When Sc2Se3 (P21/m) is calculated with HSE06, the calculated electronic band gap is 1.87 eV. As measured, Sc2Se3 (Fddd) has a band gap of 2.13 eV. We ran HSE12s+SOC on CaLaRh2 (Fm-3m) and found that its calculated electronic band gap is 0.00 eV. We ran optB88-vdW on V5Mo (P-3m1) (+2.4% biaxial strain in the (0001) plane) and found that its calculated electronic band gap is 0.00 eV. We ran HSE06 on TaNbTi2C3 (R3m) and found that its calculated electronic band gap is 0.00 eV. When InAl3N4 (Amm2) (+3% biaxial strain in the (001) plane) is calculated with r2SCAN+D3(BJ), the calculated electronic band gap is 2.43 eV. When ZrV3 (Fm-3m) is calculated with HSE06, the calculated electronic band gap is 0.00 eV. We ran PBEsol on SrMgZn2 (R3m) and found that its calculated electronic band gap is 0.00 eV. We ran PBEsol0 on Rb3As (Fm-3m) and found that its calculated electronic band gap is 1.64 eV. When Si (P43212) is calculated with GFN1-xTB (tight binding), the calculated electronic band gap is 0.74 eV. In the lab, Si (Fd-3m) shows a band gap of 1.17 eV (indirect). We ran HISS on HfS (I41md) (under biaxial strain of -1% in the (001) plane) and found that its calculated electronic band gap is 0.33 eV. When BSeF (P3m1) is calculated with DD-PBE0, the calculated electronic band gap is 4.51 eV. When chalcopyrite MgSiP2 (under uniaxial strain of +3% in the [100] direction) is calculated with M06-SX, the calculated electronic band gap is 1.87 eV. In the lab, unstrained MgSiP2 (chalcopyrite, I-42d) shows a band gap of 2.34 eV (UV-vis-NIR transmittance).